First-principles data

Within vdW-DF2, orthorhombic ZnSiN2 is found to have a lattice parameter along the a axis of 5.353 Å, a unit-cell parameter b of 6.409 Å and a length of lattice vector c of 5.147 Å. Measurements on ZnSiN2 (Pna21) find a = 5.246, b = 6.28, c = 5.022 Å (powder XRD, on the paper's own axes).

AgAlTe2 (I-42d) was studied in PBE0, where its lattice parameter along the a axis equals 6.382 Å and its length of lattice vector c equals 12.087 Å. When AgAlTe2 (I-42d) is measured, a = 6.309, c = 11.85 Å (chalcopyrite, 298 K).

orthorhombic CsTmCdTe3 (No. 63) was studied in rev-vdW-DF2, where its lattice parameter along the a axis equals 4.453 Å, its unit-cell parameter b equals 16.730 Å and its length of lattice vector c equals 11.675 Å. As measured, CsTmCdTe3 (Cmcm) has a = 4.457, b = 16.824, c = 11.696 Å (293 K, diffraction, on the paper's own axes).

Within vdW-DF3-opt2, NaVSi2O6 (C2/c) is found to have a lattice parameter along the a axis of 9.734 Å, a unit-cell parameter b of 8.721 Å, a length of lattice vector c of 5.262 Å and a crystallographic angle β of 106.81 deg. As measured, it has a = 9.634, b = 8.741, c = 5.296 Å (on the paper's own axes).

cubic Tl3VS4 (No. 217) was studied in BEEF-vdW, where its lattice parameter along the a axis equals 7.781 Å. Experiment gives it a = 7.504 Å (diffraction).

cubic OsSe2 (No. 205) was studied in DFT-r2SCAN, where its lattice parameter along the a axis equals 5.980 Å. In the lab, OsSe2 (Pa-3) shows a = 5.93 Å (C2 (pyrite type)).

Within DFT-PBE, A15 Ti3Au is found to have a lattice parameter along the a axis of 5.108 Å. In the lab, Ti3Au (Pm-3n) shows a = 5.094 Å (A15).

Within HSE06+D3, cubic LaIn3 (No. 221) is found to have a lattice parameter along the a axis of 4.666 Å. In the lab, it shows a = 4.732 Å.

Within DFT-PBE, orthorhombic ZrGeTe4 (No. 36) is found to have a lattice parameter along the a axis of 4.028 Å, a unit-cell parameter b of 17.232 Å and a length of lattice vector c of 11.132 Å. In the lab, ZrGeTe4 (Cmc21) shows a = 3.979, b = 15.93, c = 10.996 Å (150 K, diffraction, on the paper's own axes).

Within HSE06+D3, delafossite CuInO2 (No. 166) is found to have a lattice parameter along the a axis of 3.273 Å and a length of lattice vector c of 17.288 Å. In experiments on CuInO2 (R-3m), a = 3.292, c = 17.388 Å (delafossite).

Within BLYP, orthorhombic Be2(BO3)(OH) (No. 61) is found to have a lattice parameter along the a axis of 4.481 Å, a unit-cell parameter b of 10.037 Å and a length of lattice vector c of 12.409 Å. In experiments on it, a = 4.436, b = 9.654, c = 12.347 Å (diffraction, on the paper's own axes).

Within r2SCAN+D4, LuFe2O4 (R-3m) is found to have a lattice parameter along the a axis of 3.411 Å and a length of lattice vector c of 24.920 Å. In experiments on LuFe2O4 (R-3m), a = 3.44, c = 25.3 Å (rhombohedral layered, 300 K, hexagonal setting, diffraction).

chalcopyrite CuAlSe2 was studied in optB88-vdW, where its lattice parameter along the a axis equals 5.649 Å and its length of lattice vector c equals 11.135 Å. In experiments on it, a = 5.602 Å (chalcopyrite).

rhombohedral NaYbS2 (No. 166) was studied in r2SCAN+D4, where its lattice parameter along the a axis equals 3.938 Å and its length of lattice vector c equals 19.408 Å. Measurements on it find a = 3.91, c = 20 Å (diffraction).

akimotoite (MgSiO3) (R-3) was studied in SCAN, where its lattice parameter along the a axis equals 4.722 Å and its length of lattice vector c equals 13.510 Å. Experiment gives MgSiO3 (R-3) a = 4.728, c = 13.559 Å (ilmenite type).

orthorhombic Cs2CdGe3Se8 (No. 19) was studied in PBE+D3, where its lattice parameter along the a axis equals 7.720 Å, its unit-cell parameter b equals 12.522 Å and its length of lattice vector c equals 17.833 Å. In the lab, it shows a = 7.705, b = 12.682, c = 17.821 Å (293 K, diffraction, on the paper's own axes).

hexagonal close-packed Tc was studied in revTPSS, where its lattice parameter along the a axis equals 2.726 Å and its length of lattice vector c equals 4.373 Å. Measurements on Tc (P63/mmc) find a = 2.735, c = 4.388 Å (hcp, 99Tc isotope).

Ca2Mg5Si8O22(OH)2 (C2/m) was studied in HSEsol, where its lattice parameter along the a axis equals 9.807 Å, its unit-cell parameter b equals 17.927 Å, its length of lattice vector c equals 5.252 Å and its crystallographic angle β equals 104.64 deg.

Within LAK, h-YMnO3 (No. 185) is found to have a lattice parameter along the a axis of 6.183 Å and a length of lattice vector c of 11.537 Å. As measured, YMnO3 (P63cm) has a = 6.139, c = 11.39 Å (hexagonal).

A15 Ti3Ir was studied in SCAN, where its lattice parameter along the a axis equals 4.978 Å. As measured, Ti3Ir (Pm-3n) has a = 5.008 Å (polycrystal, 295 K, powder XRD).

monoclinic InBr3 (No. 12) was studied in DFT-HSE06, where its lattice parameter along the a axis equals 6.851 Å, its unit-cell parameter b equals 11.866 Å, its length of lattice vector c equals 7.620 Å and its crystallographic angle β equals 107.09 deg. When it is measured, a = 6.646, b = 11.641, c = 6.633 Å (diffraction, on the paper's own axes).

Within AM05, palmierite-type Ba3V2O8 is found to have a lattice parameter along the a axis of 5.775 Å and a length of lattice vector c of 21.213 Å. Experimentally, Ba3V2O8 (R-3m) has a = 5.78, c = 21.34 Å (single crystal, 298 K).

monoclinic CsSbS2 (No. 14) was studied in DFT-PBE, where its lattice parameter along the a axis equals 7.976 Å, its unit-cell parameter b equals 9.903 Å, its length of lattice vector c equals 7.213 Å and its crystallographic angle β equals 102.14 deg. Measurements on it find a = 7.715, c = 7.059 Å (structure determination, on the paper's own axes).

Within PBE+U, alpha-MnS (No. 225) is found to have a lattice parameter along the a axis of 5.277 Å. Experimentally, it has a = 5.223 Å (rock salt, 298 K, X-ray diffraction).

B2 LaAg was studied in r2SCAN+D4, where its lattice parameter along the a axis equals 3.801 Å. In the lab, LaAg (Pm-3m) shows a = 3.79 Å (CsCl type).

rhombohedral Bi was studied in AM05, where its lattice parameter along the a axis equals 4.538 Å and its length of lattice vector c equals 11.681 Å. In experiments on Bi (R-3m), a = 4.537, c = 11.838 Å (As type, hexagonal axes, X-ray diffraction).

Within rev-vdW-DF2, SrAuSi3 (I4mm) is found to have a lattice parameter along the a axis of 4.447 Å and a length of lattice vector c of 9.851 Å. When it is measured, a = 4.409, c = 9.947 Å.

Within r2SCANh, CaC2-type LuC2 (No. 139) is found to have a lattice parameter along the a axis of 3.565 Å and a length of lattice vector c of 6.017 Å. In experiments on LuC2 (I4/mmm), a = 3.563, c = 5.964 Å (diffraction).

Within MS2, cubic Ru3Sn7 (No. 229) is found to have a lattice parameter along the a axis of 9.410 Å. Experiment gives Ru3Sn7 (Im-3m) a = 9.351 Å (Ir3Sn7 type (D8f)).

tetragonal Sm2Ti2O5S2 (No. 139) was studied in SCAN, where its lattice parameter along the a axis equals 3.809 Å and its length of lattice vector c equals 23.069 Å. Measurements on it find a = 3.819, c = 22.964 Å (diffraction).

Within BEEF-vdW, GdRh (Pm-3m) is found to have a lattice parameter along the a axis of 3.489 Å. Measurements on it find a = 3.435 Å (diffraction).

MnP-type PtGe (Pnma) was studied in DFT (LDA), where its lattice parameter along the a axis equals 5.700 Å, its unit-cell parameter b equals 3.685 Å and its length of lattice vector c equals 6.035 Å. When it is measured, a = 5.75, b = 3.72, c = 6.11 Å (powder, X-ray diffraction, on the paper's own axes).